Within PBE+D3(BJ), TaMoS2Se2 [P3m1, trigonal] (at a pressure of 4.5 GPa) is found to have a density of states within about 0.2 eV of the Fermi energy of 0.450 states/eV per atom.
Within GFN1-xTB (tight binding), hcp Pt [P6_3/mmc, hexagonal] (remark: doubtful: it relaxed to a cell whose proportions differ from the given one's by over 8%) is found to have a volume per atom of 17.7 Å^3/atom. In experiments on Pt (Fm-3m), the volume is 15.08 Å³/atom (diffraction).
Within LDA, ThCr2Si2-type BaCo2As2 (ferromagnetic (100) planes stacked antiferromagnetically) (remark: doubtful: it includes the strain energy of another functional's geometry) is found to have a ΔE vs. the FM-initialized calculation of -13.07 meV per Co atom.
Co3PtNi3 [R3m, rhombohedral] was studied in PET-OMat-S (machine-learned potential), where its lowest zone-centre optic mode frequency (negative when imaginary) equals 51.10 cm⁻¹.
Within PBE+D3(BJ), Hf2CS2 [I4/mmm, tetragonal] is found to have a formation energy of -0.91 eV/atom.
PbSnSeTe [P4/mmm, tetragonal] (ε = +2% along [110], all other strain components zero) was studied in GGA-PBE, where its theoretical energy gap equals 0.00 eV.
MgZnSi2As4 [I-4, tetragonal] was studied in GGA-PBEsol, where its theoretical smallest direct gap equals 1.075 eV.
Within GGA-PBE, Mg6Zn2PN [P4/mmm, tetragonal] (lattice parameters set to Mg6Zn2BN values) is found to have a density of states within about 0.2 eV of the Fermi energy of 0.342 states/eV per atom, a polycrystalline shear modulus in the Voigt-Reuss-Hill approximation of 37.39 GPa, a Young's modulus E in the Hill approximation of 97.19 GPa, a C11 of 167.4 GPa, a C12 of 39.15 GPa and a C13 of 39.37 GPa.